Calculations on a substitutional Sb impurity at the Ge site (site 2 of 2) in SnGe3O8 (C2) (substitution level 1/6) with hybrid DFT (HSE06) yield a calculated maximum gap around the Fermi energy of 2.049 eV, a calculated energy gap between occupied and unoccupied states of 1.452 eV, a net spin magnetization integrated over the cell of 1 μB and a largest local magnetic moment (spin contribution) of 0.237 μB. With DD-RSH-CAM+SOC, we obtain for the magnesium molybdenum oxide Mg2Mo3O8 (P6_3mc) (remark: doubtful: this method may have relaxed the cell to another structure than the given one) a calculated maximum gap around the Fermi energy of 2.299 eV and a calculated energy gap between occupied and unoccupied states of 2.299 eV. With hybrid DFT (HSE06), we obtain for Ga substituting for B in InAl2BP4 (C2) (1 in 6) a calculated maximum gap around the Fermi energy of 1.345 eV and a calculated energy gap between occupied and unoccupied states of 1.345 eV. Measurements on undoped Sr3NBi (Pm-3m) find a band gap of 0.89 eV (powder, diffuse reflectance). With hybrid DFT (HSE06), we obtain for a substitutional P impurity at the N site in Sr3NBi (P6_3/mmc) (substitution level 1/6) a calculated maximum gap around the Fermi energy of 0.604 eV and a calculated energy gap between occupied and unoccupied states of 0.604 eV. Calculations on CuAlSeTe (I2_12_12_1) with DD-r2SCANH yield a calculated maximum gap around the Fermi energy of 1.991 eV and a calculated energy gap between occupied and unoccupied states of 1.991 eV. With PBE0, we obtain for a substitutional S impurity at the Te site (site 2 of 7) in magnesium cadmium mercury telluride MgCd3Hg3Te7 (Cm) (substitution level 1/21) a calculated maximum gap around the Fermi energy of 1.251 eV and a calculated energy gap between occupied and unoccupied states of 1.251 eV. Calculations on a 2D sheet of lithium tin bromide LiSnBr3 with DFT (r2SCAN) yield a calculated maximum gap around the Fermi energy of 3.179 eV and a calculated energy gap between occupied and unoccupied states of 3.179 eV. Calculations on a neutral vacant Sr site (site 1 of 2) in strontium orthogermanate (Sr2GeO4) (P2_1/m) (28-atom supercell) with AM05 yield a calculated maximum gap around the Fermi energy of 3.278 eV and a calculated energy gap between occupied and unoccupied states of 0.039 eV. Calculations on Sc2HfSiO7 (Cm) with hybrid DFT (HSE06) yield a calculated maximum gap around the Fermi energy of 6.413 eV and a calculated energy gap between occupied and unoccupied states of 6.413 eV. Calculations on a substitutional Sb impurity at the Te site (site 2 of 2) in Mo4S5SeTe2 (Pm) (substitution level 1/4) with HSE06+D3(BJ) yield a calculated maximum gap around the Fermi energy of 0.626 eV and a calculated energy gap between occupied and unoccupied states of 0.000 eV. With DFT (r2SCAN), we obtain for P substituting for N (site 2 of 8) in In3GaAl4N8 (P3m1) (1 in 32) a calculated maximum gap around the Fermi energy of 0.458 eV and a calculated energy gap between occupied and unoccupied states of 0.458 eV. With DFT (r2SCAN), we obtain for a neutral Mg-on-Hg antisite in MgHgS2 (R-3m) (28-atom cell) a calculated maximum gap around the Fermi energy of 1.855 eV and a calculated energy gap between occupied and unoccupied states of 1.855 eV. Calculations on a substitutional Lu impurity at the Hf site (next to 4 S, 1 Se and 1 Te) in Hf5S6Se2Te2 (Cm) (substitution level 1/10) with HSE06+D3(BJ) yield a calculated maximum gap around the Fermi energy of 0.301 eV and a calculated energy gap between occupied and unoccupied states of 0.000 eV. With hybrid DFT (HSE06), we obtain for the copper cobalt nickel oxide CuCoNiO4 (Imma) (remark: doubtful: a missing or small moment may come from starting with too little spin, or none) a calculated maximum gap around the Fermi energy of 0.737 eV and a calculated energy gap between occupied and unoccupied states of 0.737 eV. With hybrid DFT (HSE06), we obtain for Ag2VAsO6 (P-1) a calculated maximum gap around the Fermi energy of 3.161 eV and a calculated energy gap between occupied and unoccupied states of 3.161 eV. Calculations on a neutral vacant O site (site 4 of 8) in magnesium zinc oxide Mg5Zn3O8 (Pm) (32-atom supercell) with hybrid DFT (HSE06) yield a calculated maximum gap around the Fermi energy of 2.653 eV and a calculated energy gap between occupied and unoccupied states of 2.653 eV. Calculations on a substitutional vanadium impurity at the Ge site in scheelite-type hafnium germanate (substitution level 1/4) with hybrid DFT (HSE06) (remark: doubtful) yield a calculated maximum gap around the Fermi energy of 2.939 eV. Calculations on In7P2Sb5 (P1) with hybrid DFT (HSE06) yield a calculated maximum gap around the Fermi energy of 0.265 eV and a calculated energy gap between occupied and unoccupied states of 0.265 eV. Calculations on a neutral Cd interstitial in Cd2STe (I-42d) (40-atom supercell) with DFT (PBEsol) yield a calculated maximum gap around the Fermi energy of 0.443 eV and a calculated energy gap between occupied and unoccupied states of 0.356 eV. With hybrid DFT (HSE06), we obtain for neutral As on the In site (site 3 of 4) in In4Al2P3As3 (Pmm2) (24-atom supercell) a calculated maximum gap around the Fermi energy of 0.686 eV and a calculated energy gap between occupied and unoccupied states of 0.686 eV. Experimentally, undoped BaZrO3 (perovskite, Pm-3m) has a band gap of 5.0 eV (powder, optical spectroscopy). Calculations on Si substituting for O in cubic BaZrO3 (Pm-3m) (8.33% Si) with DFT (r2SCAN) yield a calculated maximum gap around the Fermi energy of 0.873 eV and a calculated energy gap between occupied and unoccupied states of 0.689 eV. Calculations on Mg2Zn4SeTe5 (P3m1) with hybrid DFT (HSE06) yield a calculated maximum gap around the Fermi energy of 1.798 eV and a calculated energy gap between occupied and unoccupied states of 1.798 eV. Calculations on a substitutional As impurity at the Se site (next to 1 Cd and 3 Hg) in Cd2Hg2Se3Te (P3m1) (substitution level 1/12) with hybrid DFT (HSE06) yield a calculated maximum gap around the Fermi energy of 0.233 eV and a calculated energy gap between occupied and unoccupied states of 0.000 eV. Calculations on a neutral Ag interstitial in titanium silver fluoride TiAgF6 (P-1) (32-atom supercell) with DFT (LDA) yield a calculated maximum gap around the Fermi energy of 2.572 eV and a calculated energy gap between occupied and unoccupied states of 0.000 eV. With vdW-DF3-opt1, we obtain for neutral P on the As site (site 4 of 5) in In4Al3P2As5 (P1) (28-atom supercell) a calculated maximum gap around the Fermi energy of 0.572 eV and a calculated energy gap between occupied and unoccupied states of 0.572 eV. With optB88-vdW+SOC, we obtain for a neutral Al-on-Pt antisite in TaPtAl (F-43m) (24-atom cell) a calculated maximum gap around the Fermi energy of 0.323 eV and a calculated energy gap between occupied and unoccupied states of 0.000 eV. Calculations on a neutral Al interstitial in CaAl2Se4 (Cccm) (28-atom cell) with r2SCAN+D3(BJ) yield a calculated maximum gap around the Fermi energy of 1.727 eV and a calculated energy gap between occupied and unoccupied states of 0.000 eV. With CAM-B3LYP, we obtain for a substitutional Au impurity at the Ag site (site 2 of 2) in sodium scandium silver chloride NaScAg2Cl6 (R3) (substitution level 1/8) a calculated maximum gap around the Fermi energy of 7.255 eV and a calculated energy gap between occupied and unoccupied states of 7.255 eV. Calculations on Ir substituting for Co in Be4CoAl (F-43m) (1 in 8) with hybrid DFT (HSE06) yield a calculated maximum gap around the Fermi energy of 0.747 eV and a calculated energy gap between occupied and unoccupied states of 0.747 eV. In experiments on undoped SiO2 (phase not stated), the band gap is 9.0 eV (300 K). Calculations on a substitutional S impurity at the O site (site 2 of 8) in silicon(IV) oxide (SiO2) (C2/m) (substitution level 1/24) with DFT (PBEsol) yield a calculated maximum gap around the Fermi energy of 4.555 eV and a calculated energy gap between occupied and unoccupied states of 4.555 eV. Calculations on a substitutional S impurity at the Br site in Rb2PtBr2I4 (I4/mmm) (substitution level 1/8) with hybrid DFT (HSE06) (remark: doubtful: the cell's symmetry or starting geometry may have kept it from a lower structure) yield a calculated maximum gap around the Fermi energy of 1.243 eV and a calculated energy gap between occupied and unoccupied states of 1.243 eV. Measurements on undoped MgO (Fm-3m) find a band gap of 7.8 eV. Calculations on Co substituting for Mg in MgO (Fm-3m) (1 in 27) with DFT (PBEsol) (remark: doubtful: the run may have ended in a false, metastable or unconverged electronic or spin state) yield a calculated maximum gap around the Fermi energy of 1.674 eV and a calculated energy gap between occupied and unoccupied states of 0.000 eV.